| crystal | symmetry | case | method | remark | result | experimental value |
|---|---|---|---|---|---|---|
| As1 H1 Si1 | R3m | in the SiPH lattice | HSE06+BSE | - | n(589 nm) with excitonic effects 3.011 | - |
| Ca6Mg2Cu3Ag | I4mm | - | DFT (r2SCAN) | - | electronic density of states near the Fermi level (within about 0.4 eV) 0.694 states/eV per atom; highest zone-center phonon frequency of the computed cell 208.3 cm⁻¹; excess enthalpy over a mechanical mixture of P4/mmm Ca3MgAg2 and P4/mmm Ca3MgCu2 4.015 meV per atom | - |
| cesium potassium palladium germanide CsKPdGe2 | P-6m2 | - | DFT (PBEsol) | - | volume per atom 41.1 Å³/atom | - |
| AuSeBr | P-1 | - | HSE06+D3(BJ) | - | computed energy gap 1.00 eV | - |
| Ga3AlAs3Sb | R3m | +2.4% shear strain between [0001] and [1-100] | DFT (PBEsol) | without LO-TO splitting | ω_max(Γ) 338 cm⁻¹ | - |
| In7N3As3Sb | Imm2 | -0.8% uniaxial strain along [001] | DFT (PBEsol) | - | electronic density of states near the Fermi level (within about 0.4 eV) 0.162 states/eV per atom; strain energy 0.140 meV per atom; uniaxial stress (+ tensile, − compressive) -0.284 GPa | - |
| MgLuZn | P-62m | - | SevenNet-l3i5 (machine-learned potential) | without LO-TO splitting | ω_max(Γ) 235 cm⁻¹ | - |
| titanium silicide Ti2Si | P4/nmm | - | MS1 | - | volume per atom 15.8 Å³/atom | - |
| MgHg4STe4 | I-4m2 | -1.5% biaxial strain in the (001) plane | DFT (PBEsol) | - | lowest zone-center optical phonon frequency (negative if imaginary) 13.20 cm⁻¹ | - |
| intermetallic Ba2Au | P-3m1 | - | r2SCAN+SOC | - | electronic density of states near the Fermi level (within about 0.4 eV) 0.851 states/eV per atom | - |
| ScInN2 | Pmmn | - | WC | - | computed min. direct gap 1.910 eV | - |
| silver cadmium bismuth oxide Ag3Cd2BiO6 | C2/m | -1% equibiaxial strain in (010) | DFT (r2SCAN) | - | longest Bi bond length in the first coordination shell 2.121 Å; strain along the (010) plane normal 1.100 % | - |
| Ba2YK5S6 | C2/m | - | DFT (r2SCAN) | without LO-TO splitting | ω_max(Γ) 296 cm⁻¹ | - |
| C1 Ge3 Si4 | Cm | - | hybrid DFT (HSE06) | - | volume per atom 18.2 Å³/atom | - |
| intermetallic In3Au4Sn | Im-3m | - | OFR2 | - | electronic density of states near the Fermi level (within about 0.2 eV) 0.377 states/eV per atom | - |
| D022 NbAl3 | I4/mmm | -2.4% biaxial strain in the (110) plane, other dimensions held | MACE-MPA-0 (machine-learned potential) | - | lowest zone-center optical phonon frequency (negative if imaginary) 214.8 cm⁻¹ | - |
| ordered Na0.25Li0.75HSe | C2 | - | optB88-vdW | - | reciprocal of the direction-averaged inverse hole effective mass 0.930 m₀ | - |
| CsKPdCl4 | Pmmm | +3% biaxial strain in the (001) plane | DFT (r2SCAN) | - | lowest zone-center optical phonon frequency (negative if imaginary) 57.10 cm⁻¹; ε∞ (isotropic average) 2.517; direction-averaged n(0) 1.587 | - |
| ZnHg3S3Se | R3m | - | PET-OMAD-S (machine-learned potential) | - | lowest zone-center optical phonon frequency (negative if imaginary) 16.67 cm⁻¹ | - |
| intermetallic MoPd3 | I4/mmm | - | DFT (r2SCAN) | - | E_f -0.04 eV atom⁻¹ | - |
| yttrium copper germanide YCu3Ge | P4mm | in the YPt3Ge lattice | r2SCAN+SOC | - | electronic density of states near the Fermi level (within about 0.2 eV) 0.563 states/eV per atom | - |
| platinum indium fluoride Pt2InF8 | C2/m | +2% equibiaxial strain in (010) | r2SCAN+SOC | - | computed energy gap 0.00 eV | - |
| intermetallic AuIn2 | Fm-3m | uniaxial strain ∥ [110]: +1.5% | PBEsol+D3 | - | lowest zone-center optical phonon frequency (negative if imaginary) 120.4 cm⁻¹ | - |
| Ag1 Cd1 Cu1 Si1 Te4 | I-4 | -1% equibiaxial strain in (110) | DFT (r2SCAN) | - | volume per atom 29.4 Å³/atom | - |
| intermetallic Hf2Pb | Cmcm | in the Ti2Pb lattice | MACE-MPA-0 (machine-learned potential) | without LO-TO splitting | ω_max(Γ) 188 cm⁻¹ | - |
| Bi1 O1 P1 Sr4 | I4mm | - | DFT (r2SCAN) | - | lattice parameter along the a axis 4.885 Å; length of lattice vector c 17.26 Å; D_calc 4.890 g/cm3; mean distance to the closest neighbouring atom 2.757 Å | - |
| fcc gold | - | - | r2SCAN+SOC | - | volume per atom 17.4 Å³/atom | volume = 16.96 Å³/atom (diffraction) |
| AcAg2BSe4 | I222 | - | DD-PBE0 | - | computed energy gap 0.84 eV | - |
| LiMgAgTe2 | I-4m2 | - | hybrid DFT (HSE06) | - | electron effective mass 0.16 m₀ | - |
| La3Ge | Pm-3m | - | PET-MAD-S 1.6 (machine-learned potential) | - | elastic modulus C11 38.00 GPa; elastic modulus C12 46.24 GPa; elastic modulus C44 14.20 GPa | - |
| Br1 F3 Li2 Pd1 | Amm2 | - | DFT (PBEsol) | - | lowest zone-center optical phonon frequency (negative if imaginary) -50.46 cm⁻¹ | - |
| copper aluminum tin selenide CuAlSnSe4 | I-4 | +1% equibiaxial strain in (001) | DFT (LDA) | - | strain energy 0.797 meV per atom; mean in-plane normal stress in the tension-positive convention 0.567 GPa | - |